Within GGA-PBEsol, HfGeO4 [I-4m2, no. 119] is found to have a volume of 12.4 Å^3/atom. In the lab, HfGeO4 (I41/a) shows a volume of 10.34 Å³/atom (diffraction).

SbI3 [P63, no. 173] (uniaxial strain ∥ [11-20]: -3.6%) was studied in DFT-LDA (remark: doubtful), where its volume equals 37.9 Å^3/atom. When unstrained SbI3 (R-3) is measured, the volume is 42.20 Å³/atom (diffraction).